rhombohedral Li2TaNbO6 in R-3, No. 148, uniaxially strained by +2.4% along [0001] by r²SCAN+rVV10 => theoretical smallest direct gap 3.452 eV
hexagonal TiSiC2 in P63mc, No. 186 by GW (G₀W₀@PBEsol) => theoretical smallest direct gap 1.727 eV
MgZn2O3 in Cm by HSE06@PBE => theoretical smallest direct gap 3.154 eV [experiment: MgZn2O3 (alloy, P63mc): band gap 3.99 eV (film, optical transmission)]
MgZnO2 in P3m1 by GW (G₀W₀@PBEsol) => theoretical smallest direct gap 3.588 eV [experiment: MgZnO2 (alloy, P63mc): band gap 4.5 eV (film)]